Task: estimate the DFT-r2SCAN result for moganite (SiO₂).
Answer: computed largest eigenvalue gap in the neighborhood of the Fermi level 6.588 eV and computed energy gap between occupied and unoccupied states 6.588 eV
As measured, SiO2 (amorphous, fused silica) has a band gap of 8.9 eV.

Q: What does DFT-HSE06 give for an As dopant on a Zn site in Zn₂SiO₄ phase II (substituted fraction x = 1/8) (remark: doubtful)?
A: The computed largest eigenvalue gap in the neighborhood of the Fermi level is 2.065 eV.
In experiments on undoped Zn2SiO4 (willemite, R-3), the band gap is 5.4 eV.

Task: estimate the r²SCAN0 result for an As dopant on a N site in CuBC₄N₄ (P-43m, No. 215) (substituted fraction x = 1/16).
Answer: computed largest eigenvalue gap in the neighborhood of the Fermi level 4.886 eV and computed energy gap between occupied and unoccupied states 4.886 eV

Task: estimate the DFT-HSE06 result for a neutral missing O atom in Y₃NO₃ (R-3m, No. 166) (supercell of 28 atoms).
Answer: computed largest eigenvalue gap in the neighborhood of the Fermi level 1.773 eV and computed energy gap between occupied and unoccupied states 1.773 eV

Q: What does AM05 give for a neutral missing O atom (next to 1 Al and 1 Si) in CTAS (Ca₃Al₃Si₂TaO₁₄) (supercell of 46 atoms)?
A: The computed largest eigenvalue gap in the neighborhood of the Fermi level is 3.485 eV and the computed energy gap between occupied and unoccupied states is 3.485 eV.

Task: estimate the optB86b-vdW result for a Se dopant on an O site (next to 1 Bi and 2 Mg) in MgBi₂O₄ (C2/m, No. 12) (substituted fraction x = 1/16).
Answer: computed largest eigenvalue gap in the neighborhood of the Fermi level 1.706 eV and computed energy gap between occupied and unoccupied states 1.706 eV

Task: estimate the DFT-HSE06 result for N substituting for O (site 2 of 3) in Sr2MnGe2O7 (P-421m) (1 in 28) (remark: doubtful: the cell's symmetry or starting geometry may have kept it from a lower structure).
Answer: computed largest eigenvalue gap in the neighborhood of the Fermi level 2.272 eV and computed energy gap between occupied and unoccupied states 0.094 eV
As measured, undoped Sr2MnGe2O7 (P-421m) has a band gap of 3.5 eV (powder, diffuse reflectance).

Task: estimate the r²SCAN-L result for a Si dopant on a P site (site 2 of 2) in Cu₃P₂O₈ (R3, No. 146) (substituted fraction x = 1/4) (remark: not the ground state).
Answer: computed largest eigenvalue gap in the neighborhood of the Fermi level 2.597 eV and computed energy gap between occupied and unoccupied states 0.000 eV

Q: What does GAM give for LiGaI₄ (I-4, No. 82)?
A: The computed largest eigenvalue gap in the neighborhood of the Fermi level is 2.799 eV and the computed energy gap between occupied and unoccupied states is 2.799 eV.

Task: estimate the HISS result for a 2D sheet of CaPb₂Br₆.
Answer: computed largest eigenvalue gap in the neighborhood of the Fermi level 4.295 eV and computed energy gap between occupied and unoccupied states 4.295 eV

Task: estimate the DD-r²SCANH result for an Au dopant on a Sn site in Sr2PbO4-type Cd₂SnO₄ (substituted fraction x = 1/4) (remark: doubtful: a hybrid seldom loses a moment, so this one has probably kept a false state from its start).
Answer: computed largest eigenvalue gap in the neighborhood of the Fermi level 1.524 eV, computed energy gap between occupied and unoccupied states 0.000 eV, M_tot per cell 0.000 μB and highest spin magnetic moment among all atomic sites 0.001 μB

Task: estimate the r²SCAN0 result for delafossite CuInO₂.
Answer: computed largest eigenvalue gap in the neighborhood of the Fermi level 2.654 eV and computed energy gap between occupied and unoccupied states 2.654 eV

Q: What does DFT-HSE06 give for a F dopant on an O site (2-fold site) in BiO₂ (Pnna, No. 52) (substituted fraction x = 1/32)?
A: The computed largest eigenvalue gap in the neighborhood of the Fermi level is 1.707 eV and the computed energy gap between occupied and unoccupied states is 0.000 eV.
In experiments on undoped BiO2 (C2/c), the optical gap is 2.0 eV (at an unstated temperature).

Task: estimate the HSEsol result for ordered Cd₀.₆₂₅Zn₀.₃₇₅S₀.₁₂₅Se₀.₈₇₅ (R3m, No. 160).
Answer: computed largest eigenvalue gap in the neighborhood of the Fermi level 1.441 eV and computed energy gap between occupied and unoccupied states 1.441 eV

Task: estimate the TASK result for a Hg dopant on an In site in ordered In₀.₄Al₀.₆Sb (Cm, No. 8) (substituted fraction x = 1/6).
Answer: computed largest eigenvalue gap in the neighborhood of the Fermi level 1.329 eV and computed energy gap between occupied and unoccupied states 0.000 eV

Task: estimate the CAM-B3LYP result for ordered Mg₀.₂₅Cd₀.₇₅S (P-4m2, No. 115).
Answer: computed largest eigenvalue gap in the neighborhood of the Fermi level 5.275 eV and computed energy gap between occupied and unoccupied states 5.275 eV

Task: estimate the DD-RSH-CAM result for Si substituting for W in wolframite-type MgWO4 (P2/c) (1 in 4) (remark: doubtful).
Answer: computed largest eigenvalue gap in the neighborhood of the Fermi level 4.303 eV
In the lab, undoped MgWO4 (wolframite, P2/c) shows a band gap of 4.06 eV (direct, optical absorption).

Task: estimate the DFT-HSE06 result for an As dopant on a Ge site (4-fold site) in Ti₄Pt₃NiGe₄ (P-4m2, No. 115) (substituted fraction x = 1/16).
Answer: computed largest eigenvalue gap in the neighborhood of the Fermi level 0.926 eV and computed energy gap between occupied and unoccupied states 0.000 eV

Task: estimate the DFT-PBEsol result for RbTlCdSe₂ (C2/m, No. 12).
Answer: computed largest eigenvalue gap in the neighborhood of the Fermi level 1.271 eV and computed energy gap between occupied and unoccupied states 1.271 eV

Q: What does DFT-HSE06 give for Re substituting for Sr in Sr2SnO4 (P42/ncm) (1 in 8)?
A: The computed largest eigenvalue gap in the neighborhood of the Fermi level is 1.686 eV, the computed energy gap between occupied and unoccupied states is 1.686 eV and the M_tot per cell is 3 μB.
Experimentally, undoped Sr2SnO4 (Cmce) has an optical gap of 4.6 eV (roughly, at an unstated temperature, by optical absorption).

Task: estimate the DD-r²SCANH result for stannite-type Cu₂ZnGeS₄.
Answer: computed largest eigenvalue gap in the neighborhood of the Fermi level 1.504 eV and computed energy gap between occupied and unoccupied states 1.504 eV
Experiment gives it a band gap of 2.25 eV (stannite, 300 K, direct).

Task: estimate the DFT (LDA) result for Te substituting for Se in K2AgVSe4 (Fddd) (1 in 16).
Answer: computed largest eigenvalue gap in the neighborhood of the Fermi level 0.890 eV and computed energy gap between occupied and unoccupied states 0.890 eV

Q: What does DFT-r2SCAN give for a Cu dopant on a Ta site in double perovskite Sr₂AlTaO₆ (14.3% Cu doping)?
A: The computed largest eigenvalue gap in the neighborhood of the Fermi level is 3.705 eV and the computed energy gap between occupied and unoccupied states is 0.488 eV.

Task: estimate the DFT-PBEsol result for a neutral missing Al atom (6-fold site) in Al₂O₃ (P6₃/mmc, No. 194) (supercell of 40 atoms).
Answer: computed largest eigenvalue gap in the neighborhood of the Fermi level 4.034 eV and computed energy gap between occupied and unoccupied states 0.000 eV
In the lab, undoped Al2O3 (phase not stated) shows a band gap of 8.8 eV.